Simulation summary

1. SnNbS4 (P2/m), ε_[010] = -1.5%, uniaxial: PBE+D3(BJ) unit-cell parameter a 5.607 angstrom, unit-cell parameter b 3.445 angstrom, c 6.464 angstrom, density ρ 4.521 g/cm^3, average nearest-neighbor distance ⟨dNN⟩ 2.491 angstrom, minimum distance from S to its nearest neighbors 2.473 angstrom
2. PdNi5Sn2 (Pmm2), +4.5% shear strain between [100] and [010]: GGA-PBE electronic density of states near the Fermi level (within about 0.2 eV) 0.654 states/eV per atom, strain energy 5.314 meV atom⁻¹, shear stress τ 2.741 GPa
3. NiAl2 (P-3m1): EAM (force field) min. optical phonon freq. at Γ (imag. as negative) 156.9 cm^-1
4. Se5S (P1), ε_[001] = +2%, uniaxial: rev-vdW-DF2 volume per atom 25.2 A^3/atom
5. Ga8Mn4La (I4/mmm): GGA-PBEsol density ρ 7.607 g/cm^3, average nearest-neighbor distance ⟨dNN⟩ 2.626 angstrom, unit-cell parameter a 8.816 angstrom, c 5.147 angstrom, Ga-site bond distance averaged over the first neighbor shell 2.817 angstrom
6. PdRb2C2 (P-3m1): GW (G0W0@LDA) (remark: doubtful: the result may have an error that comes from the set-up or the analysis) calculated VBM–CBM gap 2.38 eV [experiment: optical gap 2.77 eV (at the absorption edge's inflection point, at an unstated temperature, by diffuse reflectance, on a powder)]
7. ordered PtGe0.4Si0.6 (C2/m), using the Co5Ge2Si3 cell parameters: LDA electronic density of states near the Fermi level (within about 0.2 eV) 0.275 states/eV per atom
8. Mg4GeSiO8 (P3m1), ε_[0001] = +0.8%, uniaxial: GGA-PBEsol calculated VBM–CBM gap 3.85 eV
9. NbTaSSe3 (P3m1), under biaxial strain of +3% in the (0001) plane: LDA calculated VBM–CBM gap 0.00 eV
10. α-elemental iron: GGA-PBE electronic density of states near the Fermi level (within about 0.2 eV) 0.936 states/eV per atom, average vF 4.211 10⁵ m/s, spin polarization ratio near the Fermi energy 44.73 %, largest local spin magnetic moment μ_spin 2.113 μB [experiment: ordered moment 2.2 μB (bcc, for Fe, 0 K, neutron diffraction)]
11. GaPt2Sb (Pmn2_1): PET-OMAD-S (machine-learned potential) volume per atom 17.7 A^3/atom
12. hexagonal close-packed zirconium, under biaxial strain of -1.2% in the (0001) plane: r²SCAN electronic density of states near the Fermi level (within about 0.2 eV) 0.858 states/eV per atom, average vF 3.718 10⁵ m/s, strain energy 3.929 meV atom⁻¹, avg. in-plane stress (+ = tension) -2.077 GPa
13. MnPS3, sheet, on the lattice of MnPSe3: HSE total magnetic moment per atom 1.00 μ_B/atom
14. InGaPSb (C2/m): PET-OMat-S (machine-learned potential) E_f 0.13 eV atom⁻¹
15. ordered InSe0.75S0.25 (P3m1), under biaxial strain of -2% in the (0001) plane: PBE0@PBE calculated lowest direct bandgap 2.142 eV
16. Tl3SbS3 (R3m): r²SCAN volume per atom 29.0 A^3/atom